Within DSH+SOC, La3LuO6 (space group P3m1) (+3.6% uniaxial strain along [0001], other dimensions held) is found to have a calculated lowest direct band-gap energy E_dir of 6.612 eV.

BiTeF (space group P63mc) was studied in GGA-PBEsol (remark: without LO-TO splitting), where its highest optical phonon frequency at Γ equals 212 1/cm.

Within SevenNet-0 (machine-learned potential), HfZrNiGa3 intermetallic (space group R3m, No. 160) is found to have an ω_max(Γ) of the simulation cell of 284.6 1/cm and a mixing energy relative to Hf2NiGa3 and Zr2NiGa3 in the R-3m structure of 0.657 meV atom⁻¹.

Zr4N3O (space group Cmmm, No. 65) was studied in HSE03+SOC, where its DOS near EF (about ±0.2 eV) equals 0.316 states/eV per atom.

Hf3BN2 (space group Immm, No. 71) was studied in r²SCAN+SOC (remark: doubtful: it includes the strain energy of another functional's geometry), where its enthalpy of formation equals -1.57 eV atom⁻¹.

Within GGA-PBEsol, Mg2PtRhCu4 intermetallic (space group I4/mmm, No. 139) is found to have a wavenumber of the lowest-lying optical phonon at the Brillouin zone centre (negative if imaginary) of 78.87 1/cm.

Within GGA-PBEsol, CaMgTl2BrCl5 (space group P1) (at 1 GPa) is found to have a longest Ca bond length in the first coordination shell of 2.831 Å and a dilatation ΔV/V of -2.891 %.

MoKCs2BrF5 (space group I4mm, No. 107) (+3% biaxial strain in the (001) plane, other dimensions held) was studied in r²SCAN, where its wavenumber of the lowest-lying optical phonon at the Brillouin zone centre (negative if imaginary) equals 47.67 1/cm.

Within vdW-DF-cx, ordered Sn0.5Ge3.5C (space group I-4m2, No. 119) is found to have a calculated electronic band gap of 0.00 eV.

Within DFT-LDA, copper zinc arsenide (CuZnAs) (space group P63mc, No. 186) (+1.6% biaxial strain in the (11-20) plane) is found to have a volume per atom of 17.4 Å³ per atom.

Within HSE03, Ba3PtAu2As3 (space group R32) is found to have a calculated electronic band gap of 0.00 eV.

cesium palladium selenide (Cs2PdSe2) (space group Immm, No. 71) was studied in WC, where its volume per atom equals 31.2 Å³ per atom.

Within r²SCAN, Ga2Sc2InYN6 (space group Cm, No. 8) is found to have a mean bond length between the Ga site and its 6 nearest neighbours of 2.355 Å.

Within DFT-LDA, LiHfRhPb (space group F-43m) is found to have a wavenumber of the lowest-lying optical phonon at the Brillouin zone centre (negative if imaginary) of 133.3 1/cm.

Sb2Al3As5 (space group I-4m2, No. 119) (at 3 GPa) was studied in DFT-LDA, where its calculated electronic band gap equals 0.00 eV.

Within GGA-PBEsol, potassium sodium zinc hydride (KNa2ZnH5) (space group Immm, No. 71) (-0.5% biaxial strain in the (001) plane) is found to have a static dielectric constant κ of 14.1.

CaAuGaAl2 intermetallic (space group I4mm, No. 107) was studied in vdW-DF, where its calculated electronic band gap equals 0.00 eV.

Within DD-RSH-CAM+SOC, zircon-type lutetium orthophosphate is found to have a calculated electronic band gap of 10.21 eV. Experimentally, it has an optical gap of 8.6 eV (host exciton creation energy).

CuIn intermetallic (space group P63/mmc, No. 194) (-3% uniaxial strain along [1-100]) was studied in HSE (remark: doubtful: the k-mesh, or the interpolation on it, may be too coarse), where its volume per atom equals 19.1 Å³ per atom.

Na4H2O2BrCl (space group Pm) was studied in r²SCAN, where its static dielectric constant κ equals 6.5.

Within r²SCAN, Mg2Cd4Se3STe2 (space group C2, No. 5) is found to have a wavenumber of the lowest-lying optical phonon at the Brillouin zone centre (negative if imaginary) of 39.77 1/cm.

Within HSE06+D3(BJ), ErHBr2 (space group P63/mmc, No. 194) is found to have a net magnetization of 0.75 μ_B/atom.

Within rSCAN, trigonal BaSi2 (space group P-3m1) (-1.2% uniaxial strain along [0001]) is found to have a DOS near EF (about ±0.2 eV) of 0.309 states/eV per atom and a mean Fermi velocity ⟨vF⟩ of 5.750 10⁵ m/s.

Within MS-PBEl, cesium zinc fluoride (Cs2ZnF5) (space group P4/mmm, No. 123) (-1% biaxial strain in the (001) plane) is found to have a volume per atom of 22.9 Å³ per atom.

barium gallium niobium oxide (BaGaNbO5) (space group C2/c, No. 15) was studied in vdW-DF-cx (remark: doubtful: it includes the strain energy of another functional's geometry), where its enthalpy of formation equals -2.74 eV atom⁻¹.

Within GGA-PBEsol, nickel monoaluminide (space group P6/mmm, No. 191) is found to have a calculated electronic band gap of 0.00 eV. In the lab, NiAl (CsCl structure, Pm-3m) shows a band gap of 0 eV (metallic, no gap).

Within HSE, barium iron cobalt oxide (Ba4FeCoO6) (space group C2/m, No. 12) is found to have a G_Hill of 41.16 GPa, a Hill Young's modulus EH of 107.2 GPa, an ω_max(Γ) of the simulation cell of 518.5 1/cm, a maximum spin magnetic moment on a single atom of 3.489 μ_B, a mixing energy relative to Ba2FeO3 and Ba2CoO3 in the Immm structure of -12.87 meV atom⁻¹ and a Poisson's ratio νH in the Hill approximation of 0.302.

Within HSE, barium tin lead germanide (Ba6Sn2PbGe3) (space group C2, No. 5) is found to have a calculated electronic band gap of 0.00 eV.

coesite (silicon dioxide) (-0.5% biaxial strain in the (010) plane) was studied in HSE, where its calculated lowest direct band-gap energy E_dir equals 7.888 eV. In the lab, unstrained SiO2 (P42/mnm) shows an optical gap of 8.75 eV (single crystal, 290 K, optical absorption threshold).

rhodium silicide (RhSi2) (space group Fm-3m, No. 225) was studied in WC, where its DOS near EF (about ±0.2 eV) equals 0.321 states/eV per atom and its mean Fermi velocity ⟨vF⟩ equals 8.402 10⁵ m/s.

cubic antiperovskite SnBa3N was studied in HSE (remark: doubtful: it includes the strain energy of another functional's geometry), where its enthalpy of formation equals -0.51 eV atom⁻¹.

Within GGA-PBEsol, B4N3P (space group Cm, No. 8) (-0.5% biaxial strain in the (001) plane) is found to have an energy relative to the unstrained structure of 0.834 meV atom⁻¹ and a ⟨σ∥⟩ (tension positive) of -3.567 GPa.